In the lab, LaMn2Si2 (I4/mmm) shows an ordered moment of 2.74 μB (for Mn, 4.2 K, neutron powder diffraction) and a saturation moment per atom of 0.616 μB (ThCr2Si2 type, powder, 4.2 K, at 20 kOe, Faraday method). At the r2SCAN meta-GGA level, LaMn2Si2 (I4/mmm) shows a largest atomic moment of 3.53 μB, a magnetisation of 0.00 T, a size of the spin polarisation at Fermi level of 0.0 % and a lead of parallel spins over the best other order of -127.2 meV per magnetic atom.

In experiments on YCo2 (amorphous), the saturation moment per atom is 1.07 μB (per Co atom, extrapolated to 0 K). According to r2SCAN meta-GGA, C15 YCo2 has a largest atomic moment of 1.47 μB, a magnetisation of 0.50 T, a size of the spin polarisation at Fermi level of 75 % and a lead of parallel spins over the best other order of 35.4 meV per magnetic atom.

At the r2SCAN+rVV10 level, KNiO2 (Cmcm) (remark: the magnetic order is undecided) shows a largest atomic moment of 0.64 μB and a magnetisation of 0.17 T.

Experimentally, Sr3Co2O6 (R-3c) has a saturation moment per atom of 0.4091 μB (powder, in a saturating field, SQUID magnetometry). According to r2SCAN meta-GGA, Sr3Co2O6 (Immm) has a largest atomic moment of 2.62 μB, a magnetisation of 0.00 T and a lead of parallel spins over the best other order of -166 meV per magnetic atom.

At the r2SCAN meta-GGA level, NaMnO(PO4) (C2/c) shows a largest atomic moment of 2.25 μB, a magnetisation of 0.00 T and a lead of parallel spins over the best other order of -81 meV per magnetic atom.

At the r2SCAN+rVV10 level, NaRuCl6 (R-3m) shows a largest atomic moment of 1.81 μB, a magnetisation of 0.00 T and a lead of parallel spins over the best other order of -9 meV per magnetic atom.

According to r2SCAN meta-GGA, TbMn6GaGe5 (P-6m2) (remark: 4f moments left out) has a largest atomic moment of 3.26 μB, a magnetisation of 0.00 T, a size of the spin polarisation at Fermi level of 0.0 % and a lead of parallel spins over the best other order of -5 meV per magnetic atom.

At the r2SCAN meta-GGA level, Li2ZrV2O5 (C2/m) shows a largest atomic moment of 1.98 μB, a magnetisation of 0.00 T and a lead of parallel spins over the best other order of -315.9 meV per magnetic atom.